S4 Se4 Tl1 V4 (Cm, no. 8)
functional: r²SCAN
volume: 24 Å³/atom

Cs1 Te3 Th2 (P-3m1, no. 164)
functional: GGA-PBEsol
volume: 36 Å³/atom

Hf1 Ni1 O6 Y2 (P21/c, no. 14)
functional: r2SCAN+U
volume: 12 Å³/atom

Zr6ON2 (Pnnm)
functional: r²SCAN
volume: 16 Å³/atom

Ru1 Th1 Y2 (Pnma, no. 62)
functional: r²SCAN
volume: 28 Å³/atom

Ag4 Be3 Ge3 Li2 S12 (Pc, no. 7)
functional: HSE
volume: 20 Å³/atom

Ga2 Mg1 N4 Si1 (Pmn21, no. 31)
functional: r2SCAN+rVV10
volume: 11 Å³/atom

Ba2LaYPd4 (Pm)
functional: r²SCAN
volume: 27 Å³/atom

Co3CuGe4 (Pm)
functional: r²SCAN
volume: 13 Å³/atom

antiperovskite La3SnC
functional: r²SCAN
volume: 28 Å³/atom

Ag1 Ba4 F4 Li1 Na2 Te4 (P222, no. 16)
functional: r²SCAN
volume: 26 Å³/atom

Al11 Ga12 N24 Re1 (R3, no. 146)
functional: r²SCAN
volume: 11 Å³/atom

B3 Os2 (P63/mmc, no. 194)
functional: r²SCAN
volume: 10 Å³/atom

H2 K10 La9 Na1 O18 (C2/m, no. 12)
functional: r²SCAN
volume: 19 Å³/atom

O5 Pb3 Ti1 (P21, no. 4)
functional: HSE
volume: 19 Å³/atom

C6 Ge2 Ta5 Ti2 (P-3m1, no. 164)
functional: r²SCAN
volume: 12 Å³/atom

F47 H1 Sb16 (Cm, no. 8), spin-restricted
functional: optB86b-vdW
volume: 16 Å³/atom

CsRh4ZnGaAs2 (P4/mmm)
functional: r²SCAN
volume: 19 Å³/atom

Al7 Cs1 Fe4 O17 (P63/mmc, no. 194)
functional: r2SCAN+U
volume: 12 Å³/atom

Sr2Ca3V3O13 (P21/m)
functional: r2SCAN+U
volume: 15 Å³/atom

Ca5 Li8 Mg1 N12 Si4 (P2/m, no. 10)
functional: r²SCAN
volume: 11 Å³/atom

Br8 Cl7 Ga8 Sb1 (P2, no. 3)
functional: rev-vdW-DF2
volume: 30 Å³/atom

Nb1 Rh4 Te1 (I4/mmm, no. 139)
functional: r²SCAN
volume: 18 Å³/atom

Bi4 C6 Cs2 Ta2 Zr7 (P-1, no. 2)
functional: r²SCAN
volume: 22 Å³/atom

dehydrated dioptase (copper(II) metasilicate)
functional: r2SCAN+U+rVV10
volume: 15 Å³/atom
experiment: volume 15.50 Å³/atom (diffraction)

Cd1 Mg1 O4 Pt1 (P1, no. 1)
functional: r²SCAN
volume: 12 Å³/atom

La2 Mg1 O6 Sn1 (R-3, no. 148)
functional: r²SCAN
volume: 13 Å³/atom

Rb2 Se3 V1 (Cmcm, no. 63)
functional: r2SCAN+rVV10
volume: 31 Å³/atom

Ba2 O6 Th1 Zr1 (P21/c, no. 14)
functional: HSE
volume: 16 Å³/atom

Al3 Cu1 Ni2 (Cmmm, no. 65)
functional: r²SCAN
volume: 12 Å³/atom

Al26 B54 U1 (P6/mmm, no. 191)
functional: r²SCAN
volume: 9 Å³/atom

Mo1 O7 Y3 (C2221, no. 20)
functional: r2SCAN+U
volume: 13 Å³/atom